DFT results

According to DFT-PBE, CaFeOS (Cmc21) has a longest O–X distance (X = first-shell neighbor) of 1.880 Å. At the rVV10 level, tetragonal ordered Cd0.5Zn0.5O (P4mm) (remark: doubtful) shows a N(E) within ~0.4 eV of EF of 0.138 states/eV per atom. According to DFT-PBEsol, cubic strontium europium titanium oxide (SrEuTi2O6) (Fm-3m) has a Fermi-level density of states of 0.428 states/eV per atom, a spin polarization around the Fermi energy of 64.63 % and a largest single-site spin moment (m_max) of 6.468 μB. According to DFT-HSE06, monoclinic molybdenum chromium nitride (Mo3CrN4) (C2/m) (+1.5% [0001] uniaxial strain, lateral dimensions fixed) has a largest single-site spin moment (m_max) of 2.287 μB. According to GW (G₀W₀@PBE), tetragonal ordered Zr0.5Hf0.5O2 (I-4m2) ((001) biaxial strain, ε = +3%) has a calculated electronic band gap of 5.47 eV. At the DFT (LDA) level, wurtzite ZnSe (P63mc) shows a cell volume per atom of 21.7 A^3/atom. In the lab, it shows a volume of 22.39 Å³/atom (diffraction). According to DFT-r2SCAN, rhombohedral lanthanum yttrium oxide (La4Y2O9) (R3) has a me* of 1.14 m₀. At the DFT (LDA) level, cubic cadmium nickel oxide (CdNi3O4) (Pm-3m) (uniaxially strained by +0.5% along [111]) (remark: doubtful) shows a magnetic moment per atom of 0.00 μB/atom. According to PET-OMat-S (machine-learned potential), cubic palladium diselenide (Pa-3) has a cell volume per atom of 20.6 A^3/atom. In experiments on PdSe2 (Pbca), the volume is 21.20 Å³/atom (diffraction). According to GW (G₀W₀@PBE), trigonal ordered Ga0.5Al0.5As0.5Sb0.5 (P3m1) has a calculated electronic band gap of 0.78 eV. According to PET-OMat-S (machine-learned potential), trigonal B2NP (P3m1) has a polycrystalline shear modulus in the Voigt-Reuss-Hill approximation of 179.1 GPa, a VRH-averaged elastic modulus E of 417.8 GPa, an elastic stiffness c11 of 422.3 GPa, an elastic stiffness c12 of 76.46 GPa, an elastic stiffness c13 of 75.45 GPa and an elastic stiffness c33 of 604.6 GPa. According to PET-OMat-S (machine-learned potential), an isolated sheet of chromium sulfide (Cr3S4) has a formation energy of -0.59 eV/atom. At the DFT-PBE level, HfWV2Si4 (Pm) shows a cell volume per atom of 14.6 A^3/atom. According to MACE-MPA-0 (machine-learned potential), In2SeS (R3m) (remark: doubtful: it includes the strain energy of another functional's geometry) has a formation energy of -0.51 eV/atom. At the DFT-PBEsol level, orthorhombic ordered Ge1.5Si1.5N4 (Imm2) ((001) biaxial strain, ε = -1%) shows a strain energy of 2.783 meV atom⁻¹ and a mean in-plane stress σ∥ (positive = tensile) of -4.844 GPa. According to DFT-PBE, a sheet of PbO (-1.2% uniaxial strain in its plane, at right angles to a shortest lattice vector) has an electron affinity of 2.01 eV.